Computed values

We ran GGA-PBEsol on ordered HfS<sub>1.25</sub>Se<sub>0.75</sub> (Cm) (remark: doubtful: the gap is so narrow that the bands may be crossed or inverted) and found that its calculated smallest direct gap is 0.086 eV.
We ran HSE on HgTe (P3221) (-2.25% uniaxial strain along [1-100]) and found that its calculated smallest direct gap is 0.998 eV. When unstrained HgTe (F-43m) is measured, the band gap is 0.0 eV (300 K).
We ran DFT-LDA on Y2Te2S (R-3m) (remark: doubtful: the gap is so narrow that the bands may be crossed or inverted) and found that its calculated smallest direct gap is 0.659 eV.
We ran RPBE on AlGaS<sub>3</sub> (R3c) and found that its calculated smallest direct gap is 1.609 eV.
We ran GW (G₀W₀@PBEsol) on BaBrI (F-43m) and found that its calculated smallest direct gap is 6.013 eV. In experiments on BaBrI (Pnma), the optical gap is 5.3 eV (78 K).
We ran HSE06@PBE on Ge2HfZrO6 (R3m) (at 6 GPa) and found that its calculated smallest direct gap is 4.857 eV.
We ran HSE06@PBE on ordered In<sub>0.5</sub>Al<sub>0.5</sub>P<sub>0.5</sub>Sb<sub>0.375</sub>As<sub>0.125</sub> (R3m) (ε<sub>biax</sub> = +0.5% in the (0001) plane) and found that its calculated smallest direct gap is 0.763 eV.
We ran HSE06@PBE on Si5GeN8 (Pm) (+4.5% biaxial strain in the (001) plane, other dimensions held) and found that its calculated smallest direct gap is 4.731 eV.
When Ba<sub>3</sub>SrTaNbSe<sub>9</sub> (P3m1) is calculated with r2SCAN+rVV10, the calculated smallest direct gap is 0.288 eV.
We ran GLLB-SC on ordered In<sub>0.25</sub>Ga<sub>0.5</sub>Al<sub>0.25</sub>P (Pm) (ε<sub>biax</sub> = +0.5% in the (010) plane) and found that its calculated smallest direct gap is 1.874 eV.
When a sheet of Sb2Te3 is calculated with PBE+SOC, the calculated smallest direct gap is 0.667 eV.
We ran DFT-LDA on Sc3InN4 (C2/m) (+2% biaxial strain in the (001) plane) and found that its calculated smallest direct gap is 1.363 eV.
We ran r2SCAN+rVV10 on Sc2InGaO6 (R3) (+0.5% biaxial strain in the (0001) plane) and found that its calculated smallest direct gap is 3.845 eV.
We ran HSE06@PBE on defect chalcopyrite zinc thiogallate (I-4) (-1% [100] uniaxial strain) and found that its calculated smallest direct gap is 3.454 eV.
When In<sub>3</sub>ScO<sub>6</sub> (R3) (keeping the In<sub>3</sub>GaO<sub>6</sub> lattice) is calculated with HSE, the calculated smallest direct gap is 4.113 eV.
We ran AM05 on Ga<sub>2</sub>AlPAs<sub>2</sub> (P3m1) (under biaxial strain of +1.5% in the (11-20) plane, other dimensions fixed) and found that its calculated smallest direct gap is 0.794 eV.
We ran HSE on OsGe (P2<sub>1</sub>3) (keeping the OsSi lattice) and found that its calculated smallest direct gap is 0.905 eV.
We ran HSE06@PBE on beta-silicon nitride (P6<sub>3</sub>/m) (under biaxial strain of +2.4% in the (0001) plane, other dimensions fixed) and found that its calculated smallest direct gap is 5.891 eV. As measured, unstrained Si3N4 (c (cubic), Fd-3m) has a band gap of 4.8 eV.
When ordered Li<sub>3</sub>OCl<sub>0.5</sub>Br<sub>0.5</sub> (P4/mmm) (ε<sub>biax</sub> = -1% in the (001) plane) is calculated with HSE06@PBE, the calculated smallest direct gap is 6.188 eV.
When wurtzite AlP (P63mc) (at 3 GPa) is calculated with HSE06@PBE, the calculated smallest direct gap is 3.346 eV. Measurements on AlP (zincblende, F-43m) at ambient pressure find a smallest direct gap of 3.63 eV (4 K, optical).
We ran HSE06@PBE on AgAlO<sub>2</sub> (silver aluminum oxide) (R3m) (at 4.5 GPa) and found that its calculated smallest direct gap is 3.171 eV.
We ran B3LYP on ZrO2 (P42/nmc) (+3% biaxial strain in the (110) plane, other dimensions held) and found that its calculated smallest direct gap is 5.897 eV. Experiment gives ZrO2 (tetragonal, P42/nmc) a smallest direct gap of 5.87 eV (film, nanostructure, 5 nm layers in Al2O3 nanolaminate, Al2O3 absorption subtracted, optical transmission and reflection).
When ordered CdS<sub>0.5</sub>Se<sub>0.5</sub> (P-4m2) is calculated with DFT-LDA, the calculated smallest direct gap is 0.567 eV.
When Zn2STe (P3m1) (-2.25% uniaxial strain along [1-100], other dimensions held) is calculated with HSE06@PBE, the calculated smallest direct gap is 0.987 eV.
We ran GGA-PBEsol on Mg<sub>3</sub>Zr<sub>2</sub>O<sub>7</sub> (Cmc2<sub>1</sub>) (keeping the Mg<sub>3</sub>Ti<sub>2</sub>O<sub>7</sub> lattice) and found that its calculated smallest direct gap is 4.383 eV.
When SnC (tin carbide) (P-6m2) is calculated with GW (G₀W₀@PBE), the calculated smallest direct gap is 1.518 eV.
When SrPbTi<sub>2</sub>O<sub>6</sub> (P4/mmm) (ε<sub>biax</sub> = -2.4% in the (001) plane) is calculated with HSE, the calculated smallest direct gap is 3.177 eV.
We ran revPBE on low quartz (silicon dioxide) (under biaxial strain of +2.4% in the (0001) plane, other dimensions fixed) and found that its calculated smallest direct gap is 6.174 eV. In the lab, unstrained SiO2 (P42/mnm) shows an optical gap of 8.75 eV (single crystal, 290 K, optical absorption threshold).
When a sheet of PtTe2 is calculated with HSEsol, the calculated smallest direct gap is 1.500 eV.
We ran HSE06@PBE on MgZn<sub>2</sub>O<sub>3</sub> (I-4m2) and found that its calculated smallest direct gap is 3.232 eV. In the lab, MgZn2O3 (alloy, P63mc) shows a band gap of 3.99 eV (film, optical transmission).
When RbBr (rubidium bromide) (Pm-3m) (ε<sub>biax</sub> = +1% in the (001) plane) is calculated with GW (G₀W₀@PBE), the calculated smallest direct gap is 6.925 eV. In the lab, unstrained RbBr (Fm-3m) shows a band gap of 7.7 eV (single crystal).
We ran GGA-PBE on Ba3BPO3 (P63/mmc) (+2% biaxial strain in the (0001) plane) and found that its calculated smallest direct gap is 1.717 eV.